formula	symmetry	method	remark	bulk/shear modulus ratio	longitudinal wave velocity [km s⁻¹]	speed of sound (transverse waves) [km s⁻¹]	average elastic wave velocity v_m [km s⁻¹]	Debye temperature [K]	minimum lattice thermal conductivity [W m⁻¹ K⁻¹]	observed
La2Mg5Ag5	Pmmm	DFT-r2SCAN	metallic, and in good metals electrons carry most of the heat	2.32	4.01	2.10	2.35	247	0.57	-
La2Ni4GeP3	P4mm	DFT-r2SCAN	metallic, and in good metals electrons carry most of the heat	1.60	5.26	3.07	3.41	403	1.0	LaNi2P1.5Ge0.5 (alloy, I4/mmm): Debye temperature 394 K (calorimetric, T^3 term of heat capacity)